cubic barium disilicide was studied in HISS, where its calculated largest energy gap near the Fermi level equals 0.507 eV and its calculated ε(lowest unoccupied) − ε(highest occupied) equals 0.507 eV. Experimentally, BaSi2 (orthorhombic) has a band gap of 1.3 eV (polycrystal, resistivity vs temperature).

Within GW (G0W0 from PBE), the neutral point defect Al_{In} (site 5 of 5) in monoclinic Al1 As1 In5 P5 (No. 6) (24-atom cell) is found to have a calculated largest energy gap near the Fermi level of 1.324 eV and a calculated ε(lowest unoccupied) − ε(highest occupied) of 1.324 eV.

A neutral F interstitial in Mg3CdZn2Se6 (Cm) (36-atom cell) was studied in DFT-PBEsol, where its calculated largest energy gap near the Fermi level equals 1.484 eV and its calculated ε(lowest unoccupied) − ε(highest occupied) equals 0.000 eV.

Within B3PW91, the neutral point defect V_{Ca} in orthorhombic potassium calcium chloride (No. 63) (30-atom cell) (remark: doubtful: the cell, or its vacuum, may be too small for this result) is found to have a calculated largest energy gap near the Fermi level of 4.527 eV, a calculated ε(lowest unoccupied) − ε(highest occupied) of 2.079 eV and a largest local magnetic moment (spin contribution) of 0.385 μB.

Within HISS, a neutral Se vacancy in MgZn3Se4 (P-43m) (32-atom cell) is found to have a calculated largest energy gap near the Fermi level of 3.009 eV and a calculated ε(lowest unoccupied) − ε(highest occupied) of 3.009 eV.

Within DFT-HSE06, the point defect P_{S} (site 2 of 2) in triclinic Ag2 S3 Sn1 Te1 Zn1 (No. 1) (1 in 15) is found to have a calculated largest energy gap near the Fermi level of 0.793 eV and a calculated ε(lowest unoccupied) − ε(highest occupied) of 0.000 eV.

The neutral point defect S_{Te} (site 1 of 2) in rhombohedral ordered ZnS0.25Se0.25Te0.5 (No. 160) (32-atom cell) was studied in evGW0@r²SCAN, where its calculated largest energy gap near the Fermi level equals 1.589 eV and its calculated ε(lowest unoccupied) − ε(highest occupied) equals 1.589 eV.

Within DFT-HSE06, trigonal F6 Mo1 Sr1 (No. 149) is found to have a calculated largest energy gap near the Fermi level of 4.074 eV, a calculated ε(lowest unoccupied) − ε(highest occupied) of 2.280 eV and a largest local magnetic moment (spin contribution) of 1.298 μB.

The neutral point defect V_{Zr} in vacancy-ordered double perovskite cesium zirconium chloride (36-atom cell) was studied in DD-PBE0, where its calculated largest energy gap near the Fermi level equals 4.141 eV, its calculated ε(lowest unoccupied) − ε(highest occupied) equals 4.141 eV, its cell spin magnetic moment equals 2 μB and its largest local magnetic moment (spin contribution) equals 0.396 μB. As measured, Cs2ZrCl6 (Fm-3m) has an optical gap of 4.77 eV (nanostructure, UV-visible absorption onset).

Within DFT-HSE06, rhombohedral Br3 Sn1 Tl1 (No. 161) is found to have a calculated largest energy gap near the Fermi level of 1.930 eV and a calculated ε(lowest unoccupied) − ε(highest occupied) of 1.930 eV.

wurtzite indium phosphide (No. 186) was studied in DD-PBE0, where its calculated largest energy gap near the Fermi level equals 1.220 eV and its calculated ε(lowest unoccupied) − ε(highest occupied) equals 1.220 eV. In experiments on InP (P63mc), the band gap is 1.42 eV (nanostructure, 300 K, photoluminescence).

Within r²SCAN+D4, the point defect N_{S} (site 2 of 3) in trigonal ordered CdS0.5Te0.5 (No. 156) (1 in 9) is found to have a calculated largest energy gap near the Fermi level of 0.640 eV and a calculated ε(lowest unoccupied) − ε(highest occupied) of 0.000 eV.

The point defect S_{Se} in tetragonal Ir2 Se4 Zn1 (No. 141) (1 in 16) was studied in DFT-HSE06, where its calculated largest energy gap near the Fermi level equals 1.646 eV and its calculated ε(lowest unoccupied) − ε(highest occupied) equals 1.646 eV.

The point defect Mo_{Cu} in delafossite copper gallium oxide (14.3% Mo) was studied in DFT-HSE06, where its calculated largest energy gap near the Fermi level equals 0.912 eV, its calculated ε(lowest unoccupied) − ε(highest occupied) equals 0.912 eV and its cell spin magnetic moment equals 5 μB. In experiments on undoped CuGaO2 (R-3m), the band gap is 2.55 eV (powder, optical absorption).

V substituting for Cd in CdAs2 (I4122) (1 in 16) was studied in DFT-HSE06 (remark: doubtful), where its calculated largest energy gap near the Fermi level equals 0.906 eV. Experimentally, undoped CdAs2 (I4122) has a band gap of 1.0 eV (298 K).

The point defect Pt_{Ag} in monoclinic Ag1 C1 N1 O1 (No. 11) (1 in 8) was studied in HSE06+D3(BJ), where its calculated largest energy gap near the Fermi level equals 2.747 eV, its calculated ε(lowest unoccupied) − ε(highest occupied) equals 1.319 eV, its cell spin magnetic moment equals 1 μB and its largest local magnetic moment (spin contribution) equals 0.397 μB.